A freestanding sheet of ordered W0.5Mo0.5Te2 [#51] (1L) was studied in PBEsol, where its ionization potential equals 4.74 eV.
Within HSEsol, a sheet of Sb2Se3 is found to have an ionization potential of 6.08 eV.
Within LAK, the SnSi5 (010) surface [#44] (11.9 Å film with H-terminated surfaces) is found to have an ionization potential of 4.51 eV.
the rock salt RbF (001) surface [#225] (17.2 Å thin film) was studied in r²SCAN, where its ionization potential equals 6.02 eV.
A freestanding sheet of Mg2H2O3 [#164] (3 monolayers) was studied in PBE0@PBE, where its ionization potential equals 5.53 eV.
Within LDA, a sheet of 2H-WTe2 [P63/mmc] (2 layers) is found to have an ionization potential of 4.84 eV.
Within r²SCAN, a freestanding sheet of ordered InSe0.75S0.25 [#12] (2 monolayers) is found to have an ionization potential of 5.99 eV.
Within PBEsol, the rock salt KF (110) surface (9.4 Å thin film) is found to have an ionization potential of 5.63 eV. As measured, KF (Fm-3m) has an ionisation energy of 10.44 eV (photoelectric threshold).
Within MS2, a freestanding sheet of 1T-PtSe2 (3 monolayers) is found to have an ionization potential of 4.76 eV.
the rutile TiO2 (001) surface (4.5 Å thin film) was studied in PBE, where its ionization potential equals 5.43 eV. In experiments on it, the ionisation energy is 7.36 eV (single crystal, (001) face, photoelectron spectroscopy).
Within PBE, the (100) surface of Si3GeSn2 [Imm2] (4.1 Å film, hydrogen-capped) is found to have an ionization potential of 4.75 eV.
Within PBE+D3, the (10-11) facet of lonsdaleite (C) [#194] (4.8 Å film with H-terminated surfaces) is found to have an ionization potential of 3.92 eV.
Ga substituting for Cd in a sheet of CdI2 (1 in 12) was studied in HSE06, where its ionization potential equals 5.83 eV.
A slab cut parallel to the (110) plane of ZnSe (approx. thickness 8 Å, Te instead of the outermost Se) was studied in LDA, where its ionization potential equals 5.22 eV.
Within r2SCAN+SOC, a (110) film of SrF2 (about 8 Å thick, with Pb for the outermost Sr) is found to have an ionization potential of 6.47 eV.
A freestanding sheet of Sb2STe2 [#12] (1L) was studied in r2SCAN+D3(BJ), where its ionization potential equals 5.24 eV.